At the MACE-MPA-0 (machine-learned potential) level, the manganese iron silicide Mn2FeSi (space group P4/mmm) (remark: without LO-TO splitting) shows a top optical phonon of 279 cm-1.
At the HSE06 level, In5Ga3P8 (space group C2/m) shows a calculated band gap of 0.00 eV.
At the HSE12s+SOC level, intermetallic Ta2NbW5 (space group Amm2) (remark: doubtful: it includes the strain energy of another functional's geometry) shows an energy relative to the I4/mmm order of 3.711 meV/atom.
According to SevenNet-l3i5 (machine-learned potential), intermetallic ZrMnPt2 (space group Pmmm) (remark: not the ground state) has an energy of formation of -0.75 eV/atom.
According to GW (G0W0@PBEsol), 4H-GeC (space group P63mc) (-4.5% uniaxial strain along [0001]) has a calculated smallest direct gap of 3.459 eV.
Experiment gives unstrained MgSiO3 (R-3) a volume of 8.75 Å³/atom (diffraction). According to HSE06, ilmenite-type MgSiO3 (ε_biax = -3% in the (11-20) plane) has a volume of 8.3 Å³/atom.
According to mBEEF, CuS2C2O6H6 (space group P-1) (remark: doubtful) has a hole mass (harmonic mean over directions) of 3.938 m_e.
At the PBEsol level, BiTeS (space group C2/m) (biaxially strained by +2% in the (001) plane, cell otherwise fixed) shows a mean distance to the nearest neighbour of 2.751 Å, a shortest distance from S to its first shell of neighbours of 2.675 Å and a longest distance from S to its first shell of neighbours of 3.013 Å.
According to PBEsol, the lithium barium niobium oxide Li2BaNb2O7 (space group I4/mmm) has a volume of 11.9 Å³/atom.
According to AM05, Fe2TeS6 (space group P42/mnm) (at 15 GPa) has a net moment of 0.28 μB/atom.
At the PBEsol level, Sr4Ga6O12S (space group I-43m) shows a mean electron mass of 0.41 m_e.
According to PBEsol, ZnIn2 (space group Fm-3m) (remark: without LO-TO splitting) has a top optical phonon of 138 cm-1.
According to MACE-MPA-0 (machine-learned potential), intermetallic Sc5Au3 (space group P4/mmm) has a shear modulus (Hill average) of 27.83 GPa, a Young's modulus (Hill average) of 71.56 GPa, an elastic constant C11 of 102.2 GPa, an elastic constant C12 of 50.17 GPa, an elastic constant C13 of 45.16 GPa and an elastic constant C33 of 53.10 GPa.
At the PET-OMat-S (machine-learned potential) level, the strontium gold copper phosphide Sr2AuCuP2 (space group P-6m2) (remark: without LO-TO splitting) shows a top optical phonon of 246 cm-1.
At the rVV10 level, fluorite-type NpH2 (ε_biax = +2.4% in the (001) plane) (remark: not the ground state) shows a net moment of 1.32 μB/atom.
At the PBEsol level, the cesium beryllium iodide CsBe2I5 (space group C2) shows a static permittivity of 6.9.
According to EAM (force field), intermetallic TiAg2Al (space group P4/mmm) (in the TiCu2Al lattice) (remark: doubtful: it relaxed to a cell whose proportions differ from the given one's by over 8%; without LO-TO splitting) has a top optical phonon of 336 cm-1.
According to MACE-MPA-0 (machine-learned potential), KYbBr3 (space group Pm-3m) (-0.75% biaxial strain in the (111) plane) has a volume of 36.7 Å³/atom.
According to SevenNet-0+D3(BJ) (machine-learned potential), Y2InGaC2O2 (space group P3m1) has an energy of formation of -1.28 eV/atom.
According to OFR2, the hafnium silver silicide HfAgSi2 (space group P4/nmm) has a calculated band gap of 0.00 eV.
According to r2SCAN+SOC, intermetallic MgZrPd2 (space group P63/mmc) has a volume of 17.9 Å³/atom.
According to PBEsol, ZrPdCuIn (space group F-43m) has a density of states within about 0.2 eV of the Fermi level of 0.392 states/eV per atom, a mean Fermi velocity of 4.604 10⁵ m/s, a shear modulus (Hill average) of 44.04 GPa, a Young's modulus (Hill average) of 120.0 GPa, an elastic constant C11 of 171.3 GPa and an elastic constant C12 of 132.4 GPa.
According to PBEsol, ZnSnCl6 (space group P312) has an energy of formation of -0.96 eV/atom.
At the PBEsol level, TiTaCr2C4 (space group R-3m) shows an energy of formation of -0.32 eV/atom.
At the r2SCAN level, intermetallic Ag9InSn2 (space group P-6m2) (ε_biax = -1.5% in the (0001) plane) shows a density of states within about 0.4 eV of the Fermi level of 0.302 states/eV per atom and a mean in-plane stress, positive in tension of -2.580 GPa.
At the BEEF-vdW level, the manganese iron arsenide Mn2FeAs (space group F-43m) (biaxially strained by +3% in the (110) plane, cell otherwise fixed) (remark: doubtful) shows a net moment of 0.75 μB/atom.
According to MS0, the strontium platinum bromide SrPtBr6 (space group R-3) (remark: doubtful) has a hole mass (harmonic mean over directions) of 2.028 m_e.
According to PBEsol, In2AsP (space group P4/mmm) (+0.75% shear strain between [001] and [110]) has a density of states within about 0.2 eV of the Fermi level of 0.569 states/eV per atom.
According to r2SCAN, intermetallic Mn4Pt2CuAg (space group C222) (ε_biax = +1% in the (001) plane) has a net moment of 0.00 μB/atom.
Experiment gives unstrained TiCo2Sn (Fm-3m) an ordered moment of 1.03 μB (for Co, Moment per Co). According to r2SCAN, TiCo2Sn (space group P4/mmm) (-0.5% biaxial strain in the (001) plane) has a density of states within about 0.2 eV of the Fermi level of 0.199 states/eV per atom, a mean Fermi velocity of 5.562 10⁵ m/s, a spin polarisation near the Fermi level of 78.80 %, a largest spin moment on one atom of 1.284 μB, an energy relative to the unstrained cell of 0.636 meV/atom and a mean in-plane stress, positive in tension of -1.444 GPa.
According to SevenNet-l3i5 (machine-learned potential), Ba8Cu3Au3Zn2 (space group P1) has an energy of formation of -0.37 eV/atom.
At the PET-OMat-S (machine-learned potential) level, the hafnium niobium tungsten nitride Hf4NbWN6 (space group Amm2) shows a lowest optical phonon at the zone centre (negative if imaginary) of 120.5 cm⁻¹.